Crystal	Symmetry	System	Functional	Remark	Formation energy from the elements [eV/atom]	experiment
ScP	P63/mmc	-	LDA	-	-1.33	ScP (Fm-3m): formation enthalpy -343 kJ/mol (298 K, Knudsen effusion at 1767-2209 K)
Pb<sub>2</sub>TiSnO<sub>6</sub>	P4mm	-	PBEsol	-	-1.90	-
CdZnO<sub>2</sub>	P4/mmm	-	LDA	doubtful: it includes the strain energy of another functional's geometry	-1.13	-
Cs2SnAs2	Ibam	-	r²SCAN	-	-0.59	-
MgInSe<sub>2</sub>I	P2/m	-	PBE+D3(BJ)	-	-0.66	-
ScInN2	P2/m	-	PBE	doubtful: it includes the strain energy of another functional's geometry	-0.76	-
B4N3P	P-43m	-	PBEsol	-	-0.63	-
SiGe5P8	Pm	-	rVV10	doubtful: it includes the strain energy of another functional's geometry	0.24	-
Bi4SeS5	-	sheet	PBE	-	-0.30	-
Sr<sub>2</sub>PbSnO<sub>6</sub>	P4/mmm	-	PBE	-	-1.87	-
Zr2Ti3N5	C2/m	-	PBE	-	-1.70	-
WTiS<sub>2</sub>Te<sub>2</sub>	P-6m2	-	PBE+D3(BJ)	-	-0.66	-
Ag3AsO4	P-43n	-	PBEsol	-	-0.55	formation enthalpy -634.3 kJ/mol (298 K)
silver tellurite	Pma2	-	MACE-MPA-0 (machine-learned potential)	doubtful: it includes the strain energy of another functional's geometry	-0.64	-
Hf2Si3C5	R3m	-	MACE-MPA-0 (machine-learned potential)	-	-0.11	-
Ag<sub>3</sub>Cu<sub>3</sub>Sn<sub>2</sub>	Pm	-	r²SCAN	doubtful: it includes the strain energy of another functional's geometry	0.08	-
Fe<sub>3</sub>Co	P4/mmm	-	PBEsol	-	-0.02	-
In6AlBN8	P-42m	-	MACE-MPA-0 (machine-learned potential)	-	-0.15	-
SiGe	Cm	-	PBEsol	-	0.02	-
TlBiOSe	C2/m	-	r²SCAN	doubtful: it includes the strain energy of another functional's geometry	-0.65	-
MgZn<sub>2</sub>S<sub>2</sub>Se	P3m1	-	vdW-DF-C09	-	-0.98	-
Ag<sub>5</sub>CuSn<sub>2</sub>	Pmm2	-	PBE	doubtful: it includes the strain energy of another functional's geometry	0.03	-
BaSnTi<sub>2</sub>O<sub>6</sub>	P4mm	-	SevenNet-0+D3(BJ) (machine-learned potential)	doubtful: it relaxed to a cell whose proportions differ from the given one's by over 8%	-2.77	-
CsCl-type cobalt monosilicide	-	-	SevenNet-l3i5 (machine-learned potential)	-	-0.44	CoSi (P213): formation enthalpy -100 kJ/mol (298 K)